Task: estimate the RPBE//rev-vdW-DF2 result for B2 RuAl.
Answer: energy of formation -0.63 eV/atom
When it is measured, the formation enthalpy is -120 kJ/mol.

Q: What does r2SCAN+rVV10//rev-vdW-DF2 give for alpha-Zn3P2 (remark: not checked against measurements)?
A: The energy of formation (from solid Zn and black phosphorus) is -0.26 eV/atom.

Task: estimate the optB88-vdW//rev-vdW-DF2 in VASP result for gamma-TiAl in P4/mmm.
Answer: energy of formation -0.42 eV/atom
In the lab, it shows a formation enthalpy of -72.7 kJ/mol.

Task: estimate the optB88-vdW//rev-vdW-DF2 result for W2B in I4/mcm (remark: not checked against measurements).
Answer: energy of formation -0.22 eV/atom
Experiment gives it a formation enthalpy of -65.3 kJ/mol (tetragonal C16 CuAl2-type, 298 K).